Simulation summary

compound & symmetry & theory & volume [Å³/atom] & observed \\
\hline
aluminium niobate (AlNbO4) & No. 216 & MACE-MPA-0 (machine-learned potential) & 24.4 & - \\
Mg2Cu3As & No. 166 & r2SCAN & 14.8 & - \\
TaNi2 & No. 227 & OFR2 & 12.5 & TaNi2 (I4/mmm): volume = 13.11 Å³/atom (diffraction) \\
HfZr2VN4 & P3m1 & PET-OMat-S (machine-learned potential) & 11.1 & - \\